First-principles data

With DFT (r2SCAN), we obtain for a monoclinic AgCuO₂(010) slab (space group P2₁/c) (film thickness 9.8 Å) a work function of 5.80 eV.
With rev-vdW-DF2, we obtain for an isolated sheet of 1T-tantalum disulfide (space group P-3m1) (5-layer stack) a work function of 5.29 eV. In experiments on TaS2 (P-3m1), the work function is 5.2 eV.
Calculations on a monoclinic S₂Sc₃Se₂(110) slab (space group C2/m) (film thickness 7.0 Å) with r2SCAN-L yield a work function of 3.93 eV.
With r2SCAN+SOC, we obtain for an orthorhombic B₂CaIr₂(010) slab (space group Fddd) (film thickness 9.2 Å) a work function of 4.45 eV.